Simulation summary

Task: estimate the MACE-MPA-0 (machine-learned potential) result for La2Ni4CoSi3 (P-4m2).
Answer: volume 16.2 Å³/atom

Task: estimate the MS-B86bl result for AgCo3Al4 (P4/mmm).
Answer: volume 12.6 Å³/atom

Experimentally, PtS2 (P-3m1) has a volume of 18.26 Å³/atom (diffraction).
Task: estimate the r2SCAN+rVV10 result for platinum(IV) sulfide (PtS2) (P2_1/c, no. 14).
Answer: volume 19.5 Å³/atom

Task: estimate the r2SCAN meta-GGA result for Sc4Te3Se (Cmmm, no. 65) (-1.2% [100] uniaxial strain).
Answer: volume 24.2 Å³/atom